Calculated properties

| crystal | space group | case | functional | remark | result | experiment |
|---|---|---|---|---|---|---|
| HfTa2C3 | P-3m1 | - | DFT-PBE | - | density of states within about 0.2 eV of the Fermi level 0.269 states/eV per atom; shear modulus (Hill average) 214.8 GPa; Young's modulus (Hill average) 519.1 GPa; elastic constant C11 569.8 GPa; elastic constant C12 142.3 GPa; elastic constant C13 175.8 GPa | - |
| HfNb3Al2C2 | P3m1 | neutral Al vacancy (next to 6 Al and 6 Nb), supercell size: 32 atoms | rev-vdW-DF2 | - | density of states within about 0.4 eV of the Fermi level 0.398 states/eV per atom | - |
| Al2In2BP5 | Cm | (010) slab, t_film = 7.7 Å | PET-OMat-S (machine-learned potential) | - | surface energy 0.60 J/m² | - |
| BeGeAs2 | R3m | - | rev-vdW-DF2 | - | density of states within about 0.2 eV of the Fermi level 0.053 states/eV per atom | - |
| TiGe2O6 | C2/c | (001) slab, t_film = 5.2 Å | DFT-r2SCAN | doubtful: it includes the strain energy of another functional's geometry | surface energy 1.27 J/m² | - |
| BaCuO2 | Cmcm | N atom occupying an O lattice site (6-fold site), x_N = 12.5% | DFT-PBEsol | - | density of states within about 0.4 eV of the Fermi level 0.304 states/eV per atom | - |
| In2BAs3 | Cm | - | PBE+D4 | - | density of states within about 0.4 eV of the Fermi level 0.048 states/eV per atom | - |
| O1-CoO2 | P-3m1 | sheet, 2 layers | rev-vdW-DF2 | - | cleavage energy 0.38 J/m² | - |
| rutile HfO2 | P42/mnm | (001) slab, t_film = 11.2 Å | HSE06@PBE | - | calculated band gap 5.07 eV | bulk HfO2 (phase not stated): band gap 5.8 eV (approximate value) |
| B6N5P | R3 | neutral B vacancy (site 4 of 4), supercell size: 48 atoms | DFT-r2SCAN | - | mean outward shift of the defect site's first shell of neighbours 0.294 Å; largest shift of a host atom 0.318 Å | - |
| LaB6 | Pm-3m | (111) slab, t_film = 4.8 Å | r2SCAN+rVV10 | doubtful: it includes the strain energy of another functional's geometry | surface energy 1.91 J/m² | - |
| TaWS4 | P-6m2 | neutral S vacancy (next to 3 Ta), 24-atom cell, from the pure elements | PBE+D3(BJ) | - | defect formation energy 3.15 eV | - |
| K2MgH2F2 | I4/mmm | (001) slab, t_film = 19.9 Å | PBE+D3(BJ) | - | ionization potential 4.08 eV | - |
| ScGa2AlO6 | R3 | - | r2SCAN+rVV10 | - | hole mass (harmonic mean over directions) 2.117 m_e | - |
| WS2 | P63/mmc | Cl atom occupying a S lattice site, substituted fraction x = 1/16 | DFT-PBE | doubtful: it includes the strain energy of another functional's geometry | substitution energy 1.66 eV | - |
| Ta2O5 | Cmmm | (010) slab, t_film = 6.6 Å | DFT-PBEsol | - | calculated band gap 1.65 eV | bulk Ta2O5 (phase not stated): band gap 4.0 eV (approximate) |
| ordered Ga0.8Al0.2Sb | Imm2 | - | DFT-PBEsol | - | shear modulus (Hill average) 30.78 GPa; Young's modulus (Hill average) 77.23 GPa; Poisson's ratio (Hill average) 0.255; Vickers hardness (empirical estimate) 4.648 GPa; longitudinal speed of sound in a polycrystal 4.204 km/s | - |
| ZnTe | - | (10-10) thin film, roughly 11 Å in thickness, outermost Te sites occupied by Se | PBE+D3 | - | electron affinity 4.09 eV | - |
| beta-InSe | P63/mmc | 2D sheet, 2-layer | DFT (LDA) | - | calculated smallest direct gap 1.149 eV | bulk InSe (P63/mmc): band gap 1.27 eV (300 K, optical absorption) |
| MgGeP2 | I-42d | - | DFT-PBEsol | - | volume 21.9 Å³ per atom | - |
| hcp Ag | P63/mmc | (11-20) surface, 7.2 Å film | BLYP | doubtful: it includes the strain energy of another functional's geometry | surface energy 0.40 J/m² | Ag (Fm-3m): mean surface energy 1.14 J/m² (crystal-vapor) |
| WMoS4 | Pmmn | - | PBE+D3(BJ) | - | lattice constant a 3.152 Å; lattice constant b 12.10 Å; lattice constant c 5.459 Å; density 6.509 g/cm³; mean distance to the nearest neighbour 2.402 Å; mean spacing of the layers 6.050 Å | - |
| LiFeAs | P4/nmm | (100) slab, t_film = 7.6 Å | revPBE | - | density of states within about 0.2 eV of the Fermi level 0.628 states/eV per atom; spin polarisation near the Fermi level -27.71 %; largest spin moment on one atom 2.319 μB | - |
| TaVN2 | P-6m2 | (11-20) slab, t_film = 4.3 Å | DFT-PBEsol | - | density of states within about 0.2 eV of the Fermi level 0.971 states/eV per atom | - |
| ilmenite CdSnO3 | R-3 | - | DFT-PBEsol | - | lattice constant a 5.475 Å; lattice constant c 14.93 Å; density 7.173 g/cm³; mean distance to the nearest neighbour 2.087 Å; mean distance from Cd to its 6 nearest neighbours 2.335 Å | a = 5.454, c = 14.968 Å (ilmenite); CdSnO3 (perovskite type, Pnma): density 7.615 g/cm³ (X-ray cell volume) |
| Ga3AlN4 | Amm2 | neutral N vacancy (next to 4 Ga), 32-atom cell | DFT-HSE06 | - | calculated gap between filled and empty levels 0.000 eV | - |
| zinc-blende FeN | F-43m | (110) slab, t_film = 7.4 Å | DFT-r2SCAN | doubtful | work function 4.96 eV | - |
| Ba2ZnTeO6 | I4/mmm | Rb atom occupying a Ba lattice site, substituted fraction x = 1/6 | DFT-PBEsol | doubtful | net spin moment of the cell 0.308 μB; largest spin moment on one atom 0.022 μB | - |
| MnB2 | P6/mmm | - | revTPSS | - | density of states within about 0.4 eV of the Fermi level 0.223 states/eV per atom; largest spin moment on one atom 2.343 μB | ordered moment 2.6 μB (for Mn, 77 K) |
| ordered K2Sn0.25Si0.75O3 | Pm | - | DFT-PBEsol | doubtful | hole mass (harmonic mean over directions) 1.790 m_e | - |
| ordered Ba0.5Sr0.5FCl | Imma | (110) slab, t_film = 8.6 Å | revTPSS | - | electron affinity 1.09 eV | - |
| Ba4F4BrClI2 | I4mm | - | DFT-PBEsol | - | mean electron mass 0.51 electron masses | - |